Formula, Space group, Case, Functional, Remark, Result, experiment
trigonal C2 Cr3 N3 Ta2, P3m1, (0001)-plane biaxial strain: -2.25%, PET-OMAD-S (machine-learned potential), -, strain energy per atom 21.16 meV per atom; ⟨σ∥⟩ (tension positive) -17.02 GPa, -
orthorhombic CaZrO3, Pnma, +2.4% biaxial strain in the (010) plane, HSE06, -, maximum distance from Zr to its first-shell neighbors 2.137 Å; strain component in the direction normal to (010) -1.313 %, -
tetragonal Ni2 Si2 Zr1, I4/mmm, (100)-plane biaxial strain: +2%, r2SCAN, -, D(E) averaged from about 0.2 eV below to about 0.2 eV above EF 0.585 states/eV per atom; strain energy per atom 10.37 meV per atom; ⟨σ∥⟩ (tension positive) 5.901 GPa, -
monoclinic Co3 Cu1 Ni4, Cm, (001)-plane biaxial strain: +1.5%, MACE-MPA-0 (machine-learned potential), -, volume 11 Å³ per atom, -
tetragonal As1 Bi1 In2, P4̄m2, -, HSE06, -, formation energy from the elements -0.2 eV/atom, -
orthorhombic Ge3 Pd1 Ru5, Amm2, -, PBEsol+DMFT, -, largest persistent d-electron local moment in the paramagnet 0.205 μB; largest equal-time local magnetic moment of any d shell 1.550 μB; quasiparticle mass enhancement 1.252, -
hexagonal Ag3 Ga2 Sr1, P6/mmm, -, PET-OMat-S (machine-learned potential), without LO-TO splitting, maximum zone-center phonon frequency (no LO-TO splitting) 173 cm⁻¹, -
monoclinic ordered Ga₀.₂₅Al₀.₇₅P₀.₇₅As₀.₂₅, Pm, -, rSCAN, -, reciprocal of the direction-averaged inverse hole effective mass 0.317 mₑ, -
rhombohedral Al2 Mg1 S4, R3̄m, -, r²SCAN+D3(BJ), -, formation energy from the elements -1.4 eV/atom, -
rhombohedral Ba4 O12 Ru3 Ti1, R3̄m, under 7.5 GPa, PBEsol, -, magnetic moment 0.1 Bohr magnetons per atom, -
cubic Pb1 Sn3 Te4, Pm3̄m, -, LDA, -, volume 31 Å³ per atom, -
tetragonal Ba4 Bi1 P1 S1, I4mm, -, HSE06, -, calculated min. direct gap 1.083 eV; reciprocal of the direction-averaged inverse hole effective mass 0.684 mₑ, -
monoclinic In4 O8 Si1, C2/m, -, WC, -, calculated band gap 0.9 eV, -
Co4N, Pm-3m, +2% uniaxial strain along [001], LDA, -, calculated band gap 0.0 eV, -
cubic Mg1 Mn3 Te4, P4̄3m, -, r2SCAN, "not the ground state; doubtful: the pseudopotential, basis or grid may have caused an error", lowest Γ-point phonon frequency excluding acoustic modes (imaginary reported as negative) -89.11 cm⁻¹, -
triclinic As1 In3 Se4 Zn1, P1, "ordered, space group P1, 50% unlike pairs", PBEsol, -, volume 27 Å³ per atom, -
monoclinic As1 Bi1 S3 Se2 Sn2, Cm, -, LDA, doubtful, k (589 nm) 3.565, -
LaScAl2O6, P4/mmm, -, r2SCAN, -, volume 10 Å³ per atom, -
monoclinic In2 S3, Cc, "uniaxial ε_[010] = -4.5%, ε⊥ = 0", CAM-B3LYP, -, calculated min. direct gap 5.428 eV, "unstrained In2 S3 (β, I41/amd): smallest direct gap = 2.03 eV (300 K, optical)"
HgPbS2, P-4m2, -, HSE06, -, formation energy from the elements -0.3 eV/atom, -
tetragonal Cd1 Fe2 Si1, P4/mmm, -, r²SCAN-L, doubtful, formation energy from the elements 0.1 eV/atom, -
trigonal Cl6 Mn2 Pb1, P3̄1m, uniaxial strain ε = +2% along [0001], LDA, -, max. atomic spin moment ms 4.254 μB; MAE per atom (> 0 for easy axis) -0.052 meV per atom; Ku -0.338 MJ/m³; orbital contribution to the magnetic moment of the most magnetic element 0.009 μB, -
trigonal B2 Nb3 Sn2 Ti1, P3m1, -, r2SCAN, -, formation energy from the elements -0.5 eV/atom, -
monoclinic Cl1 O3 Rb1 U1, P2₁/m, uniaxial strain ε = +3% along [100], r2SCAN, without LO-TO splitting, maximum zone-center phonon frequency (no LO-TO splitting) 835 cm⁻¹, -
cubic double perovskite Ba₂YNbO₆, -, (001)-plane biaxial strain: +2.4%, LDA, -, volume 15 Å³ per atom, unstrained Ba2YNbO6 (Fm-3m): volume = 14.99 Å³/atom (diffraction)
tetragonal Cr1 Hf1 Pt6, P4/mmm, -, WC, -, D(E) averaged from about 0.2 eV below to about 0.2 eV above EF 0.978 states/eV per atom; spin polarisation in the vicinity of the Fermi level 52.55 %; max. atomic spin moment ms 3.151 μB, -
Hg3SeTe2, C2, -, r2SCAN, -, volume 31 Å³ per atom, -
CaZnCdTeO6, R3, -, HSE06, -, photon energy at which the absorption coefficient reaches 10 μm⁻¹ 5.096 eV; reflectance (589 nm) 9.052 %; n(589 nm) 1.861; k (589 nm) 0.000; n(193 nm) 2.070; k (193 nm) 0.379, -
trigonal ordered Hf₀.₅Zr₀.₅C, P3̄m1, -, SOGGA, -, formation energy from the elements -0.9 eV/atom, -
β-Si₃N₄, P6₃/m, uniaxial strain ε = -0.8% along [0001], PBEsol, -, εs 8, "unstrained Si3N4 (P63/m): static permittivity = 7.9 (ceramic, hot-pressed, at 10 GHz)"
cubic N, Pa3̄, -, r²SCAN+D3(BJ), -, calculated density 1.178 g cm⁻³; average nearest-neighbor distance ⟨dNN⟩ 1.106 Å, "density = 1.03 g/cm³ (cubic, 20 K)"
monoclinic F5 Pb1 Sb1, Cc, -, vdW-DF-C09, -, effective mass of electrons 1.29 mₑ, -